half-Heusler LiMgP: calculated and measured properties

Band gap
- experiment: 2.43 eV (optical gap, taken as a direct gap, at an unstated temperature)
- calculated, RS-DDH: 2.29 eV
- calculated, r2SCAN: 1.90 eV
- calculated, LDA: 1.39 eV
- calculated, PBEsol: 1.40 eV
- calculated, DD-r2SCANH: 2.63 eV
- calculated, GW (G₀W₀@PBEsol): 2.36 eV
- calculated, r2SCAN+rVV10: 1.85 eV
- calculated, HSE06: 2.16 eV
- calculated, PBE: 1.52 eV
- calculated, evGW0: 2.85 eV
- calculated, SCAN: 1.92 eV
- calculated, revPBE: 1.61 eV
- calculated, WC: 1.40 eV
- calculated, GW (G₀W₀@PBE): 2.33 eV

Lattice constant a
- experiment: 6.02 Å (antifluorite type)
- experiment: 6.01 Å (cubic MgAgAs type (C1b, half-Heusler), X-ray powder diffraction)
- experiment: 6.023 Å (C1)
- experiment: 6.003 Å (MgAgAs type)
- calculated, PBEsol: 5.968 Å
- calculated, r2SCAN: 5.977 Å